Crystal & Symmetry & Case & Theory & Remark & Result & experiment \\
\hline
orthorhombic Ge2SSe & Pmc21, no. 26 & 2D sheet, 3-layer slab & PBE0@PBE & - & theoretical direct gap Eg,dir 2.280 eV & bulk Ge2SSe (alloy, Pnma): smallest direct gap = 1.38 eV (polarised absorption and photoreflectance) \\
δ-TiH2 & - & (110) surface plane, 7.7 Å thick film & WC & - & mean density of states in a window of roughly ±0.2 eV centred on EF 0.493 states/eV per atom & - \\
orthorhombic PbF2 & P212121, no. 19 & (001) surface plane, 8.0 Å thick film & PBEsol & - & surface energy γ 0.3 J/m² & - \\
orthorhombic InGa2N3 & Cmc21, no. 36 & (100) surface plane, 9.9 Å thick film & PW91 & doubtful: it includes the strain energy of another functional's geometry & surface energy γ 1.9 J/m² & - \\
AgO & I41/a & neutral Ag vacancy (2-fold site), 32-atom cell, Ag-rich & PBE & doubtful: it includes the strain energy of another functional's geometry & energy of formation 0.8 eV & - \\
trigonal HfZr3S8 & P-3m1, no. 164 & 2D sheet, 2-layer slab & HSE06@PBE & - & conduction band minimum below the vacuum level 4.9 eV & - \\
CoFe & P21/m & (010) surface, 5.9 Å film & AM05 & - & magnetization M 2.2 Bohr magnetons per atom & - \\
Cu & - & (111) surface plane, 8.4 Å thick film & MEAM (force field) & - & surface energy γ 1.2 J/m² & Cu (Fm-3m): mean surface energy = 1.7 J/m² (approximate, solid-vapour) \\
WMo & Cmmm & - & revPBE & - & mean density of states in a window of roughly ±0.2 eV centred on EF 0.528 states/eV per atom; average band velocity magnitude at EF 7.842 10⁵ m/s & - \\
B1 LaSe & - & (001) surface plane, 15.3 Å thick film & PBE+D4 & doubtful: it includes the strain energy of another functional's geometry & surface energy γ 0.7 J/m² & - \\
hexagonal AlIn3N4 & P63mc, no. 186 & - & HSE06 & - & theoretical Eg 1.7 eV & - \\
trigonal W3MoSSe7 & P3m1, no. 156 & neutral W vacancy defect (site 1 of 3), relative to the pure elements, supercell of 36 atoms & PET-OMat-S+D3(BJ) (machine-learned potential) & - & energy of formation 4.3 eV & - \\